Computed values

According to r2SCAN+rVV10, GaS (C2/m, No. 12) has a calculated minimum vertical gap between the valence and conduction bands of 2.24 eV. Experimentally, GaS (P63/mmc) has a smallest direct gap of 2.92 eV (modulated reflectance at room temperature).
At the r2SCAN+U level, SrCr₂(P₂O₇)₂ (P1̄, No. 2) shows a calculated minimum vertical gap between the valence and conduction bands of 3.11 eV.
According to r2SCAN+rVV10, Cs3As2Cl9 (P-3m1) has a calculated minimum vertical gap between the valence and conduction bands of 2.65 eV.
According to r2SCAN, Ba₂CaWO₆ (I4/m, No. 87) has a calculated minimum vertical gap between the valence and conduction bands of 3.36 eV and a calculated band-gap energy (incl. SOC) of 3.32 eV. When it is measured, the band gap is 3.6 eV (powder, diffuse reflectance).
At the r2SCAN+U level, clinopyroxene MnGeO₃ shows a calculated minimum vertical gap between the valence and conduction bands of 1.87 eV.
According to r2SCAN, K₂ZnO₂ (Ibam, No. 72) has a calculated minimum vertical gap between the valence and conduction bands of 2.67 eV.
At the r2SCAN+rVV10 level, K8TiAs4 (Fd-3m) shows a calculated minimum vertical gap between the valence and conduction bands of 0.78 eV.
According to r2SCAN, AgBS₂ (I4̄2d, No. 122) has a calculated minimum vertical gap between the valence and conduction bands of 2.52 eV.